Simulation summary

evGW0@PBEsol predicts that 2H-tungsten telluride ((0001)-plane biaxial strain: +0.8%) has a calculated bandgap of 1.12 eV. In the lab, WTe2 (1T' monolayer, Pmn21) shows a band gap of 0.06 eV (monolayer, film, ARPES).
HSE06 gives Ga4AlBN6 in R3 (+2% uniaxial strain along [0001]) a calculated bandgap of 3.86 eV.